Computed values

When tetragonal MgY<sub>2</sub>Se<sub>4</sub> [#82] is calculated with PBEsol0, the calculated minimum vertical band gap is 4.059 eV.
When CsGeTaS5 [P-1] (at 1 GPa) is calculated with HSE, the calculated minimum vertical band gap is 1.697 eV.
When Lu2Si2O7 [C2/m] (at 1.5 GPa) is calculated with TM, the calculated minimum vertical band gap is 4.526 eV. In the lab, Lu2Si2O7 (C2/m) at ambient pressure shows an optical gap of 7.15 eV (10 K, exciton peak in synchrotron VUV luminescence excitation).
When Sr4Zr3O10 [I4/mmm] (+2% uniaxial strain along [110]) is calculated with HSE, the calculated minimum vertical band gap is 5.035 eV.
We ran HSE on tetragonal AlB<sub>4</sub>N<sub>5</sub> [#82] (+3% [001] uniaxial strain, lateral dimensions fixed) and found that its calculated minimum vertical band gap is 5.758 eV, its hole effective mass m<sub>h</sub>* harmonically averaged over directions is 0.567 m₀, its strain-induced change in total energy is 11.65 meV/atom and its applied uniaxial stress (σ > 0 for tension) is 19.02 GPa.
We ran M08-HX on orthorhombic PbCO<sub>3</sub> [#59] and found that its calculated minimum vertical band gap is 7.775 eV. Measurements on PbCO3 (Pnma) find a band gap of 4.4 eV.
We ran revPBE0 on triclinic Li<sub>2</sub>InGaSe<sub>2</sub>Te<sub>2</sub> [#1] and found that its calculated minimum vertical band gap is 1.910 eV.
When trigonal LuAgMo<sub>2</sub>O<sub>8</sub> [#164] (at a pressure of 5 GPa) is calculated with HSE, the calculated minimum vertical band gap is 4.760 eV. In the lab, LuAgMo2O8 (scheelite-type, I41/a) at ambient pressure shows a band gap of 3.08 eV.
We ran PBEsol+D3(BJ) on triclinic C<sub>17</sub>H<sub>10</sub>N<sub>5</sub>O<sub>8</sub>Te<sub>4</sub> [#2] and found that its calculated minimum vertical band gap is 0.809 eV.
We ran HSE on delafossite InAgO<sub>2</sub> [#166] (+2.25% [1-100]/[11-20] shear strain) and found that its calculated minimum vertical band gap is 2.518 eV, its strain-induced change in total energy is 1.344 meV/atom and its τ<sub>shear</sub> is 1.226 GPa. Experiment gives unstrained InAgO2 (3-layer polytype, R-3m) a smallest direct gap of 3.0 eV (powder, diffuse reflectance).
We ran DD-r2SCANH on CaMgTi4O10 [Amm2] (-0.5% uniaxial strain along [001]) and found that its calculated minimum vertical band gap is 6.158 eV.
We ran HSE06+D3(BJ) on trigonal Ga<sub>4</sub>Al<sub>4</sub>TeSe<sub>7</sub> [#156] ((0001) biaxial strain, ε<sub>∥</sub> = +1.5%, ε<sub>⊥</sub> = 0) and found that its calculated minimum vertical band gap is 1.807 eV.
We ran DD-PBE0 on rhombohedral AgRbSn<sub>2</sub>O<sub>3</sub> [#166] and found that its calculated minimum vertical band gap is 1.487 eV and its median optical transition energy is 4.668 eV.
When triclinic C<sub>14</sub>H<sub>14</sub>Cl<sub>2</sub>N<sub>2</sub>OZn [#2] (at a pressure of 3 GPa) is calculated with r2SCANh, the calculated minimum vertical band gap is 2.434 eV.
When monoclinic CsRbK<sub>4</sub>I<sub>6</sub> [#12] is calculated with HSE, the calculated minimum vertical band gap is 4.812 eV.
When triclinic Rb<sub>2</sub>Hg<sub>3</sub>Ti<sub>2</sub>S<sub>8</sub> [#2] is calculated with DSH, the calculated minimum vertical band gap is 3.751 eV.
We ran HSE03 on tetragonal BaMoS<sub>4</sub> [#88] (biaxially strained by +2.4% in the (001) plane) and found that its calculated minimum vertical band gap is 1.800 eV.
We ran sX-LDA on trigonal NaLiSc<sub>2</sub>S<sub>4</sub> [#156] (at a pressure of 8 GPa) and found that its calculated minimum vertical band gap is 3.055 eV.
When SiO2 [Cc] (+1.5% shear strain between [010] and [001]) is calculated with DD-RSH-CAM, the calculated minimum vertical band gap is 10.88 eV. Measurements on unstrained SiO2 (P42/mnm) find an optical gap of 8.75 eV (single crystal, 290 K, optical absorption threshold).
We ran RS-DDH on cubic PbHfO<sub>3</sub> and found that its calculated minimum vertical band gap is 3.602 eV and its median optical transition energy is 7.378 eV. In the lab, PbHfO3 (perovskite, Pbam) shows a band gap of 3.4 eV (optical measurement).
We ran HSE on tetragonal Na<sub>2</sub>AgPS<sub>4</sub> [#82] (at the lattice parameters of Na<sub>2</sub>AgAsS<sub>4</sub>) and found that its calculated minimum vertical band gap is 3.130 eV.
When HfO3 [Cmcm] (+1% biaxial strain in the (010) plane) is calculated with DD-RSH-CAM, the calculated minimum vertical band gap is 7.259 eV and the median optical transition energy is 14.24 eV.
We ran r²SCAN on Ca2B2SiO7 [P-421m] and found that its calculated minimum vertical band gap is 6.712 eV.
When monoclinic In<sub>2</sub>Al<sub>2</sub>Se<sub>3</sub>Te [#6] is calculated with DSH, the calculated minimum vertical band gap is 1.736 eV.
We ran GGA-PBEsol on orthorhombic Ge<sub>3</sub>O<sub>4</sub> [#55] and found that its calculated minimum vertical band gap is 1.539 eV.
When LiScZr2O6 [R3] is calculated with evGW@r2SCAN, the calculated minimum vertical band gap is 7.226 eV.
We ran DD-PBE0 on Al1 Bi1 Co2 Ta2 [#122] and found that its calculated minimum vertical band gap is 1.122 eV.
We ran HSE12 on rhombohedral SrCaS<sub>2</sub>O<sub>8</sub> [#148] (uniaxial strain ∥ [0001]: -0.8%) and found that its calculated minimum vertical band gap is 8.636 eV.
We ran GGA-PBEsol on BAl2P2As [P3m1] and found that its calculated minimum vertical band gap is 0.913 eV.
We ran MGGAC on orthorhombic ordered Ge<sub>0.5</sub>Si<sub>0.5</sub>O<sub>2</sub> [#65] (at the lattice parameters of SnSiO<sub>4</sub>) and found that its calculated minimum vertical band gap is 2.564 eV.
When monoclinic PbSnO<sub>3</sub> [#12] (biaxially strained by +1.5% in the (001) plane) is calculated with revPBE0, the calculated minimum vertical band gap is 3.988 eV. In the lab, unstrained PbSnO3 (Fd-3m) shows a band gap of 2.8 eV (powder, UV-vis diffuse reflectance).
We ran HSE on rhombohedral ordered Cd<sub>0.75</sub>Zn<sub>0.25</sub>S [#166] (at a pressure of 4 GPa) and found that its calculated minimum vertical band gap is 1.147 eV and its median optical transition energy is 5.800 eV.